Computed values

Cu2PbSnS5 (P3m1), at a pressure of 2 GPa; rev-vdW-DF2; a-axis lattice constant: 3.685 Å; c-axis length: 14.34 Å; density: 6.040 g/cm³; average nearest-neighbor distance: 2.523 Å; shortest Sn–neighbor distance in the first coordination shell: 2.574 Å; maximum distance from Sn to its first-shell neighbors: 2.744 Å
NbWS4 (Cm), -1.2% equibiaxial strain in (100); PBE+D3(BJ); a-axis lattice constant: 11.95 Å; cell parameter along the b axis: 3.191 Å; c-axis length: 5.544 Å; density: 6.441 g/cm³; average nearest-neighbor distance: 2.411 Å; shortest S–neighbor distance in the first coordination shell: 2.401 Å
Ga2SeS (P-6m2), -1.2% equibiaxial strain in (0001); r2SCAN+rVV10; a-axis lattice constant: 3.623 Å; c-axis length: 15.90 Å; density: 4.601 g/cm³; average nearest-neighbor distance: 2.382 Å; shortest Ga–neighbor distance in the first coordination shell: 2.342 Å; maximum distance from Ga to its first-shell neighbors: 2.437 Å
In3GaTe4 (I422), +1.5% equibiaxial strain in (001); DFT (PBE); a-axis lattice constant: 8.578 Å; c-axis length: 7.124 Å; density: 5.857 g/cm³; average nearest-neighbor distance: 3.029 Å; shortest In–neighbor distance in the first coordination shell: 2.852 Å; maximum distance from In to its first-shell neighbors: 3.608 Å
Sb2Ni2Ga2O9 (Pbam); PBE+U; a-axis lattice constant: 8.136 Å; cell parameter along the b axis: 8.337 Å; c-axis length: 6.007 Å
LaNi3 (R-3m), -2% uniaxial strain along [1-100]; DFT (PBEsol); a-axis lattice constant: 4.905 Å; c-axis length: 24.75 Å; density: 8.993 g/cm³; average nearest-neighbor distance: 2.544 Å; shortest Ni–neighbor distance in the first coordination shell: 2.426 Å; maximum distance from Ni to its first-shell neighbors: 2.567 Å; vs experiment: unstrained LaNi3 (hexagonal, R-3m): a = 5.083, c = 25.09 Å
marcasite-type RuAs2 (Pnnm), +3% biaxial strain in the (001) plane; DFT (PBE); a-axis lattice constant: 5.650 Å; cell parameter along the b axis: 6.428 Å; c-axis length: 2.968 Å; density: 7.731 g/cm³; average nearest-neighbor distance: 2.529 Å; shortest Ru–neighbor distance in the first coordination shell: 2.529 Å; vs experiment: RuAs2 (Pnnm): a = 5.428, b = 6.183, c = 2.969 Å (diffraction, on the paper's own axes); unstrained RuAs2 (anduoite (marcasite type), Pnnm): density 8.25 g/cm³
CrSe2 (P-3m1), +1% uniaxial strain along [11-20]; rVV10; a-axis lattice constant: 3.558 Å; c-axis length: 5.698 Å; density: 5.548 g/cm³; average nearest-neighbor distance: 2.512 Å; shortest Se–neighbor distance in the first coordination shell: 2.512 Å; maximum distance from Se to its first-shell neighbors: 2.519 Å; vs experiment: unstrained CrSe2 (octahedral coordination, P-3m1): a = 3.399, c = 5.915 Å
PbSi2C3 (P3m1), at a pressure of 1.5 GPa; DFT (PBEsol); a-axis lattice constant: 3.274 Å; c-axis length: 8.146 Å; density: 6.574 g/cm³; average nearest-neighbor distance: 1.923 Å; shortest C–neighbor distance in the first coordination shell: 1.830 Å; maximum distance from C to its first-shell neighbors: 1.983 Å
EuFe9Ga2 (I4_1/amd); PBE+U; a-axis lattice constant: 10.23 Å; c-axis length: 6.450 Å
BaSrHf2O6 (P4/mmm), ε_[010] = -2%, uniaxial; DFT (PBE); a-axis lattice constant: 4.143 Å; c-axis length: 8.366 Å; density: 7.841 g/cm³; average nearest-neighbor distance: 2.237 Å; shortest Hf–neighbor distance in the first coordination shell: 2.061 Å; maximum distance from Hf to its first-shell neighbors: 2.122 Å
Al4As3Sb (Cm), +1.5% biaxial strain in the (010) plane; DFT (PBEsol); a-axis lattice constant: 13.81 Å; cell parameter along the b axis: 4.067 Å; c-axis length: 7.214 Å; density: 3.784 g/cm³; average nearest-neighbor distance: 2.501 Å; shortest As–neighbor distance in the first coordination shell: 2.466 Å